r2SCAN+D4 gives tantalum oxide dichloride [C2/m, monoclinic] a calculated electronic band gap of 1.15 eV.

r2SCAN gives B2Mg3O4Ti2 [R-3m, rhombohedral] a calculated electronic band gap of 0.00 eV.

r2SCAN gives CsO2Sc [P63/mmc, hexagonal] a calculated electronic band gap of 2.93 eV.

r2SCAN predicts that RhPb [P6/mmm] has a calculated electronic band gap of 0.00 eV.

r2SCAN predicts that LuZn2Zr [Fm-3m, cubic] has a calculated electronic band gap of 0.00 eV.

DD-r2SCANH with spin-orbit coupling predicts that B2KO6Ta [R-3, rhombohedral] has a calculated electronic band gap of 6.87 eV.

HSE06 gives Au2Se [P4/nmm, tetragonal] a calculated electronic band gap of 0.33 eV.

HSE06 gives Au3O8Rb7W2 [P-3m1, trigonal] a calculated electronic band gap of 1.97 eV.

HSE06 gives As3IrSn3 [Cm, monoclinic] a calculated electronic band gap of 0.75 eV.

DD-RSH-CAM with spin-orbit coupling gives BaH2I2S [Pnma, orthorhombic] a calculated electronic band gap of 5.04 eV.

r2SCAN predicts that SrRh6Bi4 [P-6m2] has a calculated electronic band gap of 0.00 eV.

G0W0 with spin-orbit coupling gives GeLi2O4Pb [I-42m, tetragonal] a calculated electronic band gap of 4.04 eV.

HSE06 gives BeIn2Se4 [I-42m, tetragonal] a calculated electronic band gap of 1.96 eV.

r2SCAN predicts that Ba3Ga3PbSr2Zn2 [P-6m2, hexagonal] has a calculated electronic band gap of 0.00 eV.

r2SCAN+rVV10 predicts that calcium hydride fluoride [Pnma, orthorhombic] has a calculated electronic band gap of 4.98 eV.

DD-r2SCANH with spin-orbit coupling predicts that O4TaTl3 [Imm2, orthorhombic] has a calculated electronic band gap of 3.70 eV.

DD-r2SCANH with spin-orbit coupling gives Ac2F2Ge [P-3m1, trigonal] a calculated electronic band gap of 1.01 eV.

r2SCAN+rVV10 predicts that Au4K3Zn5 [P-3m1, trigonal] has a calculated electronic band gap of 0.00 eV.

DD-RSH-CAM with spin-orbit coupling predicts that Cd3Sb4Sr3 [I-43d, cubic] has a calculated electronic band gap of 0.78 eV.

HSE06 gives SrZn(CN2)2 [Cmcm] a calculated electronic band gap of 4.35 eV.

When LaNbO4 (monoclinic fergusonite, C2/c) is measured, the band gap is 4.35 eV (powder, UV-vis diffuse reflectance). HSE06 gives lanthanum niobate [I41/amd, tetragonal] a calculated electronic band gap of 5.74 eV.

HSE06 predicts that GaKSe2 [C2/c, monoclinic] has a calculated electronic band gap of 3.43 eV.

HSE06 predicts that Rb2BeSiO4 [F-43m] has a calculated electronic band gap of 6.46 eV.

HSE06 gives CdO6S2Tc2 [P-3m1, trigonal] a calculated electronic band gap of 2.62 eV.